| Crystal | Space group | Case | Method | Result | measured |
|---|---|---|---|---|---|
| rhombohedral ordered Sn0.5Ge0.5S | R-3m | - | DFT-PBEsol | calculated energy band gap 0.0 eV | - |
| trigonal ordered GaTe0.5S0.5 | P-3m1 | P-3m1 order with 17% unlike pairs | rev-vdW-DF2 | enthalpy of formation -0.5 eV per atom | - |
| rhombohedral W4C3 | R-3m | - | vdW-DF-cx | DOS within ~0.2 eV of EF 0.480 states/eV per atom | - |
| tetragonal Ga4Zn3Sr2Si | P-4m2 | +0.8% biaxial strain in the (001) plane | DFT-r2SCAN | average volume per atom 20 Å³/atom | - |
| orthorhombic disilver selenide (Ag2Se) | Cmcm | - | DFT-HSE06 | calculated lowest direct band-gap energy E_dir 1.467 eV; G_VRH 7.40 GPa; Young's modulus (Voigt–Reuss–Hill average) 19.91 GPa; Poisson's ratio νH in the Hill approximation 0.346; isotropic aggregate VP 2.170 km/s; shear sound speed (polycrystalline) 1.054 km/s | Ag2Se (P212121): band gap 0.2 eV (polycrystal) |
| triclinic C4H4GaI3N2 | P-1 | -2.4% biaxial strain in the (010) plane | r2SCAN+D4 | average volume per atom 19 Å³/atom | unstrained C4H4GaI3N2 (P-1): volume 19.56 Å³/atom (123 K, diffraction) |
| Ti8Ge | I4/mmm | +2% uniaxial strain along [110] | BLYP | DOS within ~0.2 eV of EF 1.262 states/eV per atom | - |
| trigonal Ta2HfBaO8 | P-3m1 | - | DD-r2SCANH | calculated lowest direct band-gap energy E_dir 7.700 eV | - |
| trigonal W5Ti4 | P-3m1 | - | DFT-PBEsol | softest optical mode frequency at q = 0 (negative if unstable) 79.06 1/cm | - |
| tetragonal Ir2SrP2 | I4/mmm | +3% uniaxial strain along [110] | DFT-r2SCAN | average Poisson strain -0.781 % | - |
| orthorhombic Bi3Sb2Se | Immm | - | PET-OMAD-S (machine-learned potential) | G_VRH 18.65 GPa; Young's modulus (Voigt–Reuss–Hill average) 50.41 GPa; Poisson's ratio νH in the Hill approximation 0.351; isotropic aggregate VP 3.047 km/s; shear sound speed (polycrystalline) 1.458 km/s; θD^el 157.2 K | - |
| Ba2CoCuN | P4/mmm | on the lattice of Ba2CoAuN | MS0 | DOS within ~0.2 eV of EF 0.537 states/eV per atom; spin polarization ratio near the Fermi energy -33.77 % | - |